Computed values

zinc-blende ZnO, +3.6% [001]/[110] shear strain
functional: r²SCANh
calculated energy gap: 2.0 eV
observed: unstrained ZnO (zinc blende, F-43m): band gap = 3.27 eV

ordered FeGe0.25Si0.75 (R3, rhombohedral)
functional: DFT-PBE
volume per atom: 11 Å³/atom

SnSi2O6 (C2), at 4 GPa
functional: DFT (LDA)
orientationally averaged effective hole mass (harmonic average): 2.734 m₀

YZnTlC2 (P-4m2)
functional: SevenNet-0 (machine-learned potential)
formation energy from the elements: 0.7 eV atom⁻¹

Ag-In-Bi compound Ag4InBi (R3, rhombohedral)
functional: DFT-PBEsol
formation energy from the elements: 0.0 eV atom⁻¹

ordered Ga0.5Sc0.5N (P3m1, trigonal)
functional: DFT-PBEsol
crystal density: 4.648 g cm⁻³
average nearest-neighbor distance: 1.994 Å
a-axis lattice constant: 3.334 Å
lattice constant c: 10.59 Å
avg. NN distance at the Sc site (4 neighbors): 2.056 Å

10H-ZnS (P63mc), -0.8% biaxial strain in the (0001) plane
functional: Stillinger-Weber (force field)
volume per atom: 20 Å³/atom
observed: unstrained ZnS (10-layer polytype, P63mc): volume = 19.76 Å³/atom (diffraction)

HfS3 (P21/m), +4.5% biaxial strain in the (001) plane
functional: PBE0
calculated energy gap: 2.9 eV
observed: unstrained HfS3 (ZrSe3 type, P21/m): optical gap = 2.8 eV (optical absorption)